crystal  symmetry  system  functional  remark  result  expt.
CSiO₄  Cmmm  -  PBE  -  formation enthalpy -0.89 eV per atom  -
tin hafnium germanide (SnHfGe₂)  P-4m2  -  LDA  doubtful: it includes the strain energy of another functional's geometry  formation enthalpy 0.34 eV per atom  -
ordered Zr₀.₅Ti₀.₅O₂  Pmn2₁  +1% isotropic strain within the (001) plane  PBEsol  -  a 3.931 Å; length of lattice vector b 6.296 Å; c-axis lattice parameter 9.116 Å; ρ 2.990 g/cm^3; ⟨d_NN⟩ 1.887 Å; min. O–1NN distance 1.797 Å  unstrained Zr0.5Ti0.5O2 (orthorhombic, Pbcn): density 5.06 g/cm³
W₃NbC₂N₂  Pmm2  -  PW91  -  theoretical bandgap energy 0.00 eV  -
Ta  Fm-3m  -  PBE  doubtful: the cell is unstable against strain in DFT  elastic modulus C11 115.6 GPa; elastic modulus C12 226.5 GPa; elastic modulus C44 64.54 GPa  -
ordered K₀.₇₅Na₀.₂₅LiS  P-43m  -  PET-OMAD-S+D3(BJ) (machine-learned potential)  -  formation enthalpy -1.12 eV per atom  -
ordered Sn₀.₁₂₅Si₀.₃₇₅Ge₀.₅  Amm2  -1.2% isotropic strain within the (001) plane  r²SCAN  -  mean atomic volume 22.7 A^3/atom  -
WSTe  P-3m1  -2.25% (0001) biaxial strain, out-of-plane dimension fixed  GW (G0W0 from PBE)  -  theoretical bandgap energy 0.77 eV  -
B₄P₃N  P-43m  -  LDA  -  mean atomic volume 9.8 A^3/atom  -
AgCu₂Al₃ intermetallic  P2/m  shear strain of +1.5% between the [100] and [010] directions  PET-OMat-S (machine-learned potential)  -  total energy per atom referenced to zero strain 0.361 meV atom⁻¹; stress in shear 0.549 GPa  -
InAlN2  P-6m2  -  PET-OMat-S (machine-learned potential)  -  formation enthalpy -0.33 eV per atom  -
AlAuGe₂O₆  Pmm2  under 5 GPa  PBEsol  -  electronic DOS in a window of about ±0.2 eV centered on the Fermi energy 0.128 states/eV per atom  -
TiIrCoRuSi₈  Pmm2  -  RPBE  -  electronic DOS in a window of about ±0.4 eV centered on the Fermi energy 0.276 states/eV per atom  -
CuPt-type In₀.₅Al₀.₅P  -  -  PBEsol  -  theoretical bandgap energy 1.29 eV  In0.5Al0.5P (zincblende random alloy, F-43m): smallest direct gap 2.6 eV (film, low-temperature optical absorption)
ScBiGa2O6  R3  -  SevenNet-0+D3(BJ) (machine-learned potential)  -  G_H 62.09 GPa; Young's modulus (Voigt–Reuss–Hill average) 162.8 GPa; elastic modulus C11 271.6 GPa; elastic modulus C12 138.8 GPa; elastic modulus C13 84.14 GPa; elastic modulus C33 181.1 GPa  -
Ta5Nb  P2/m  +1% biaxial strain in the (001) plane  r²SCAN  -  mean atomic volume 18.3 A^3/atom  -
ordered Cd₀.₅Zn₀.₅Te  P3m1  -0.8% isotropic strain within the (0001) plane  PBE  -  mean atomic volume 32.4 A^3/atom  -
ordered In₀.₄Al₀.₆P₀.₄As₀.₆  Cm  -  HSE06@PBE  -  theoretical bandgap energy 1.79 eV  -
RbLi3O2  P-3m1  -  PBE0  -  theoretical bandgap energy 3.88 eV  -
barium silver arsenide (BaAgAs)  P6₃/mmc  +3% (10-10) biaxial strain, out-of-plane dimension fixed  PBEsol  -  total energy per atom referenced to zero strain 16.66 meV atom⁻¹; average in-plane normal stress (+ tensile, − compressive) 3.078 GPa  -
Na₂InSn intermetallic  P6₃/mmc  -  PBE+D3(BJ)  -  formation enthalpy -0.14 eV per atom  -
Ge2Au2Te5  P3m1  P3m1 order with 43% unlike pairs  PBEsol  -  theoretical bandgap energy 0.00 eV  -
ferroelectric cesium dihydrogen phosphate  -  -  PBEsol  -  lowest optical phonon frequency at Γ (imaginary shown as negative) 36.72 cm^-1; ⟨ε_∞⟩ 2.450; directionally averaged long-wavelength refractive index 1.565  CsH2PO4 (P21/m): refractive index 1.524 (at 589 nm, greatest principal value, optical microscopy)
PtNi₂ intermetallic  P-3m1  -  LDA  -  net magnetization 0.54 Bohr magnetons per atom  -